Simulation summary

At the vdW-DF2 level, LaPd4In2 (I4/mmm) shows a computed VBM–CBM gap of 0.00 eV.
According to HSE06, a (1 0 1)-oriented surface of Sr2Cu (I4/mcm) (5.1 Å film) has a computed VBM–CBM gap of 0.00 eV.
At the r2SCAN level, Ta11Nb (Cmmm) shows a computed VBM–CBM gap of 0.00 eV.
At the EV93 level, Ti4WGe3 (I4/mcm) shows a computed VBM–CBM gap of 0.00 eV.
At the HISS level, Mg2Au2Ag (P4/mbm) shows a computed VBM–CBM gap of 0.00 eV.
According to HSE12, WAlO4 (C2/m) has a computed VBM–CBM gap of 2.76 eV.
According to HSE12s, a (1 0 0)-oriented surface of K2NiF4-type Sr2VO4 (3.8 Å film) (remark: doubtful) has a computed VBM–CBM gap of 2.52 eV. Experiment gives Sr2VO4 (I4/mmm) a band gap of 0.2 eV (film, optical conductivity).
According to HISS, a (0 1 0)-oriented surface of ScCoP (Pnma) (9.3 Å film) has a computed VBM–CBM gap of 0.00 eV.
At the r2SCAN level, a (11-20)-oriented surface of TiTaC (P3m1) (7.6 Å film) shows a computed VBM–CBM gap of 0.00 eV.
At the HISS level, PrRuSi2 (P2_1/m) shows a computed VBM–CBM gap of 0.00 eV.
At the HSE12 level, a (1 0 0)-oriented surface of PbTe3 (P4/nmm) (13.4 Å film) shows a computed VBM–CBM gap of 0.00 eV.
According to HSE06, Mg2AgGaS4 (I-42m) has a computed VBM–CBM gap of 3.31 eV.
According to HISS, a (1 0 0)-oriented surface of ZrCd (P4/nmm) (9.2 Å film) has a computed VBM–CBM gap of 0.00 eV.
According to LDA, a (100) slab of AgIn (about 13 Å thick (on the ordered crystal's own axes), with Bi for the outermost In) has a computed VBM–CBM gap of 0.00 eV.
At the HSE06 level, a (1 1 0)-oriented surface of MoCo3Al2 (P4/mmm) (5.8 Å film) shows a computed VBM–CBM gap of 0.00 eV.
At the BEEF-vdW level, a (1 0 0)-oriented surface of CeS2 (P4/nmm) (4.0 Å film) shows a computed VBM–CBM gap of 1.09 eV.